Simulation summary

With r2SCAN+rVV10, we obtain for orthorhombic Sr<sub>2</sub>Mn<sub>2</sub>SbAs<sub>3</sub> in Pmn2<sub>1</sub>, orthorhombic a volume of 24 Å³/atom.
Calculations on trigonal Mn<sub>5</sub>Cl<sub>8</sub> in P-3m1, trigonal with r2SCAN+U+rVV10 yield a volume of 23 Å³/atom.
With HSE06, we obtain for tetragonal Cs<sub>2</sub>MoCl<sub>4</sub> in P4/mmm, tetragonal a volume of 40 Å³/atom.
With r2SCAN, we obtain for tetragonal CsMnN in P4/nmm, tetragonal a volume of 26 Å³/atom.
Calculations on rhombohedral Ba<sub>3</sub>GeSe in R3c, rhombohedral with r2SCAN+rVV10 yield a volume of 44 Å³/atom.
With PBE, we obtain for cubic Li<sub>3</sub>C in Fm-3m, cubic (non-spin-polarized) a volume of 9 Å³/atom.
Calculations on monoclinic LiCrMoCl<sub>7</sub> in Pc, monoclinic with r2SCAN yield a volume of 27 Å³/atom.
With r2SCAN, we obtain for BaIn2 in P63/mmc a volume of 33 Å³/atom.
With PBE, we obtain for Na2LiAlH6 in Fm-3m a volume of 10 Å³/atom.
With PBE, we obtain for Co3Be4B3 in P63mc a volume of 8 Å³/atom.
With r2SCAN, we obtain for rhombohedral Sc<sub>2</sub>FeCo<sub>3</sub> in R-3m, rhombohedral a volume of 14 Å³/atom.
With r2SCAN, we obtain for Li5Nd2Zn3Sb6 in R3m a volume of 24 Å³/atom.
Calculations on trigonal LiLa<sub>3</sub>Mn<sub>2</sub>O<sub>9</sub> in P-3c1, trigonal with r2SCAN+U yield a volume of 11 Å³/atom.
Calculations on orthorhombic HgF<sub>3</sub> in Cmmm, orthorhombic with r2SCAN yield a volume of 17 Å³/atom.
With HSEsol, we obtain for cubic K<sub>2</sub>GeBr<sub>6</sub> in Fm-3m, cubic a volume of 30 Å³/atom.
With r2SCAN, we obtain for RuSbO4 in I41md a volume of 11 Å³/atom.
Calculations on Hg3AsSe4Br in P63mc with r2SCAN+D4 yield a volume of 28 Å³/atom.
With r2SCAN, we obtain for Hf3Ni2PtAl3 in P-62m a volume of 16 Å³/atom.
Measurements on CaTiN2 (Pmmn) find a volume of 13.41 Å³/atom (293 K, diffraction). With r2SCAN, we obtain for monoclinic CaTiN<sub>2</sub> in P2/c, monoclinic a volume of 12 Å³/atom.
Calculations on CsSnIO6 in Imma with r2SCAN yield a volume of 15 Å³/atom.
Calculations on hexagonal LiCaSn in P-6m2, hexagonal with r2SCAN yield a volume of 25 Å³/atom.
Measurements on MnWO4 (P2/c) find a volume of 11.58 Å³/atom (diffraction). With r2SCAN+U+rVV10, we obtain for wolframite-type manganese(II) tungstate a volume of 11 Å³/atom.
Calculations on rhombohedral Be<sub>3</sub>B<sub>14</sub> in R3m, rhombohedral with r2SCAN yield a volume of 7 Å³/atom.
Calculations on tetragonal GdTiSi in P4/nmm, tetragonal with PBE yield a volume of 21 Å³/atom.